DFT results

Ge4 W3 (I4/mmm, #139) was studied in the Boltzmann equation for a metal (on r2SCAN's electron-phonon coupling, with PBEsol's spin-orbit correction), where its mean free path of electrons at 300 K in r2SCAN, with any correction for spin-orbit coupling equals 10.1 nm, its phonon-limited resistivity at 300 K equals 50.28 μΩ cm, its resistivity at 300 K of a square wire 8 nm wide in r2SCAN, with any correction for spin-orbit coupling equals 81.5 μΩ cm, its Drude lifetime of the electrons at 300 K in r2SCAN, with any correction for spin-orbit coupling equals 27.0 fs, its ratio of the highest to the lowest resistivity by direction in r2SCAN, with any correction for spin-orbit coupling equals 1.32 and its phonon-limited resistivity at 300 K along the best direction in r2SCAN, with any correction for spin-orbit coupling equals 42.10 μΩ cm.
C4 Ta2 Ti3 (C2/m, #12) was studied in the Boltzmann equation for a metal (on r2SCAN's electron-phonon coupling, with PBEsol's spin-orbit correction), where its mean free path of electrons at 300 K in r2SCAN, with any correction for spin-orbit coupling equals 7.4 nm, its phonon-limited resistivity at 300 K equals 34.23 μΩ cm, its resistivity at 300 K of a square wire 8 nm wide in r2SCAN, with any correction for spin-orbit coupling equals 42.1 μΩ cm, its Drude lifetime of the electrons at 300 K in r2SCAN, with any correction for spin-orbit coupling equals 17.2 fs, its ratio of the highest to the lowest resistivity by direction in r2SCAN, with any correction for spin-orbit coupling equals 2.21 and its phonon-limited resistivity at 300 K along the best direction in r2SCAN, with any correction for spin-orbit coupling equals 24.99 μΩ cm.
Ag5Ga (C2/m) was studied in phonons alone in r2SCAN, at 300 K, where its mean free path of electrons at 300 K in r2SCAN, with any correction for spin-orbit coupling equals 14.8 nm and its phonon-limited resistivity at 300 K in r2SCAN, with any correction for spin-orbit coupling equals 7.19 μΩ cm.
Ti3C (Immm) was studied in phonons alone in r2SCAN, at 300 K, where its mean free path of electrons at 300 K in r2SCAN, with any correction for spin-orbit coupling equals 2.3 nm and its phonon-limited resistivity at 300 K equals 59.85 μΩ cm.
rocksalt TaC (Fm-3m, #225) was studied in the Boltzmann equation for a metal (on r2SCAN's electron-phonon coupling, with PBEsol's spin-orbit correction), where its mean free path of electrons at 300 K in r2SCAN, with any correction for spin-orbit coupling equals 3.6 nm, its phonon-limited resistivity at 300 K equals 19.99 μΩ cm, its resistivity at 300 K of a square wire 8 nm wide in r2SCAN, with any correction for spin-orbit coupling equals 24.6 μΩ cm, its Drude lifetime of the electrons at 300 K in r2SCAN, with any correction for spin-orbit coupling equals 3.5 fs, its ratio of the highest to the lowest resistivity by direction in r2SCAN, with any correction for spin-orbit coupling equals 1.00 and its phonon-limited resistivity at 300 K along the best direction in r2SCAN, with any correction for spin-orbit coupling equals 19.99 μΩ cm. Experimentally, TaC (Fm-3m) has a resistivity of 25 μΩ cm (295 K, handbook value).
Within the Boltzmann equation for a metal (on r2SCAN's electron-phonon coupling, with PBEsol's spin-orbit correction), Au1 Ga1 Zr1 (P-6m2, #187) is found to have a mean free path of electrons at 300 K in r2SCAN, with any correction for spin-orbit coupling of 15.0 nm, a phonon-limited resistivity at 300 K in r2SCAN, with any correction for spin-orbit coupling of 58.67 μΩ cm, a resistivity at 300 K of a square wire 8 nm wide in r2SCAN, with any correction for spin-orbit coupling of 110.7 μΩ cm, a Drude lifetime of the electrons at 300 K of 17.83 fs, a ratio of the highest to the lowest resistivity by direction in r2SCAN, with any correction for spin-orbit coupling of 1.97 and a phonon-limited resistivity at 300 K along the best direction in r2SCAN, with any correction for spin-orbit coupling of 49.06 μΩ cm.